First-principles data

compound & symmetry & method & remark & V/N [Å³/atom] & expt. \\
\hline
Tl₃AsS₄ & No. 62 & optB86b-vdW & - & 27.4 & volume 27.39 Å³/atom (diffraction) \\
sillenite-type Bi₁₂GeO₂₀ & - & MS2 & - & 15.8 & volume 15.82 Å³/atom (diffraction) \\
chalcopyrite AgAlTe₂ & - & r²SCAN & - & 30.7 & volume 29.31 Å³/atom (diffraction) \\
Os₂Si₃ & No. 60 & PET-OMATPES (a learned potential that was trained on r²SCAN), at its own relaxed structure and not DFT's & - & 14.1 & volume 13.74 Å³/atom (diffraction) \\
KSbSe₂ & No. 2 & GGA-PBEsol & - & 30.0 & volume 30.48 Å³/atom (diffraction) \\
SrMgF₄ & No. 4 & GGA-PBEsol & - & 13.2 & volume 13.20 Å³/atom (150 K, diffraction) \\
rock-salt YbSe & No. 225 & revPBE & - & 26.1 & volume 26.09 Å³/atom (diffraction) \\
ZrS₃ & No. 11 & revPBE+D3 & - & 19.6 & - \\
Ba₄Ge₃S₉Cl₂ & No. 173 & BEEF-vdW & - & 29.8 & volume 27.96 Å³/atom (293 K, diffraction) \\
Zn₂MoO₄(SeO₃) & No. 4 & r²SCAN0 & - & 13.7 & volume 13.87 Å³/atom (293 K, diffraction) \\
A15 V3Ir & Pm-3n & r²SCAN0 & - & 13.1 & volume 13.70 Å³/atom (diffraction) \\
orthorhombic PdSe₂ & - & r²SCAN+D4 & - & 22.3 & volume 21.20 Å³/atom (diffraction) \\
1T-HfTe2 & P-3m1 & r²SCAN & - & 32.4 & - \\
PbFeO(BO3) & Pnma & HSE & - & 12.8 & volume 12.43 Å³/atom (diffraction) \\
rock-salt BaTe & Fm-3m & GGA-PBEsol & - & 41.9 & volume 42.62 Å³/atom (diffraction) \\
rock-salt BaSe & No. 225 & PBE0 & - & 36.5 & volume 35.94 Å³/atom (diffraction) \\
tetragonal CsAuCl₃ perovskite & - & optB86b-vdW & - & 29.5 & volume 30.49 Å³/atom (diffraction) \\
Cr₂GaC & No. 194 & OFR2 & - & 10.8 & - \\
BiSeI & No. 62 & RPBE & it relaxed far from the starting structure & 53.6 & volume 32.34 Å³/atom (293 K, diffraction) \\
K2WO4 & C2/m & PBE+D3 & - & 18.4 & volume 18.36 Å³/atom (diffraction) \\
HoPt₂ & No. 227 & r²SCAN+D3 & - & 18.1 & volume 18.23 Å³/atom (diffraction) \\
LuNiC2 & Amm2 & OFR2 & - & 11.3 & - \\
gamma-InSe & No. 160 & r²SCAN+D4 & - & 29.8 & - \\
berthierite (FeSb₂S₄) & - & PBE+U & - & 23.1 & volume 21.65 Å³/atom (diffraction) \\